Computed values

r²SCAN gives cubic Rb2NaRhF6 (Fm-3m, no. 225) a theoretical band gap of 2.60 eV.
r²SCAN predicts that tetragonal Ba3SrF8 (I4/mmm, no. 139) has a theoretical band gap of 7.29 eV.
r²SCAN predicts that BiRhTeO6 (P-31c) has a theoretical band gap of 1.40 eV.
r²SCAN gives tetragonal Sr2CuO2Cl2 (I4/mmm, no. 139) a theoretical band gap of 0.58 eV. In the lab, Sr2CuO2Cl2 (I4/mmm) shows an optical gap of 2.0 eV (roughly, at the peak of the charge-transfer exciton, at an unstated temperature, from the optical absorption spectrum).